Computed values

According to r²SCAN, Li2Cu2HfS4 [C2/m] has a me* (DOS) of 0.79 m_e, an electron effective density of states (Nc) at 300 K of 1.8e+19 cm⁻³, an energy of the next conduction band above the lowest one of 1.71 eV, an effective hole mass of 0.94 m_e, a density of states effective mass of holes of 1.7 m_e and a VB effective density of states at 300 K of 5.7e+19 cm⁻³.
At the r2SCAN+rVV10 level, triclinic C12H8ClN3OS [P-1, no. 2] shows a ΔE(VB1–VB2) of 0.11 eV.
At the r²SCAN level, tetragonal intermetallic Eu5Pb3 [I4/mcm, no. 140] shows a shortest Eu–Eu distance of 3.23 Å, a shortest Pb–Pb distance of 3.23 Å and a Eu–Pb nearest-neighbor distance of 3.32 Å.
At the r2SCAN+U level, monoclinic rubidium copper manganese chloride Rb3CuMn2Cl9 [C2/m, no. 12] shows a principal component of the electric field gradient at the copper site of -13.8 ×10²¹ V/m², an EFG asymmetry (Cu) of 0.01, a magnitude of the Cu quadrupole coupling constant of 73.4 MHz, a highest Cu NQR frequency of 36.7 MHz, a principal component of the electric field gradient at the manganese site of -1.93 ×10²¹ V/m² and an EFG asymmetry (Mn) of 0.11.
According to r2SCAN shifted to the HSE06 gap, rhombohedral lanthanum aluminum hydride LaAl3H12 [R-3m, no. 166] has a n(0) of 1.82, an ε∞ of 3.31, a n(589 nm) of 1.87, a Δn (long-wavelength limit) of 0.019, a Δn(589 nm) of 0.021 and an Abbe's number of 26.
According to r²SCAN, monoclinic Ba2CuO7Si2 [C2/c, no. 15] has an average volume per atom of 15.0 Å3/atom. Experimentally, Ba2CuO7Si2 (P-421m) has a volume of 15.19 Å³/atom (diffraction).
At the r²SCAN level, orthorhombic scandium zinc germanide ScZn2Ge2 [Cmcm, no. 63] shows a Zn–Ge nearest-neighbor distance of 2.62 Å, a shortest Ge–Ge distance of 2.74 Å and a Sc–Ge nearest-neighbor distance of 2.81 Å.
At the r²SCAN level, orthorhombic intermetallic La4Au3In [Pmm2, no. 25] shows a total spin moment (SOC included) of 0.21 μB per formula unit.
At the HSE06 level, monoclinic C12H10CoN2O6 [C2/c, no. 15] shows a calculated bandgap of 3.31 eV.
At the r²SCAN level, monoclinic intermetallic La3Au8Ga3 [C2/m, no. 12] shows a formation energy from the elements of -0.73 eV per atom.
At the r²SCAN level, Hf2PTe [P63/mmc] shows a ρλ figure of merit along the worst transport axis of 36.9 ×10⁻¹⁶ Ω m².
At the r2SCAN+rVV10 level, CsInH [R-3m] shows a ⟨V_Bader⟩(Cs) of 39.8 Å³, a ⟨V_Bader⟩(In) of 33.8 Å³ and a ⟨V_Bader⟩(H) of 13.6 Å³.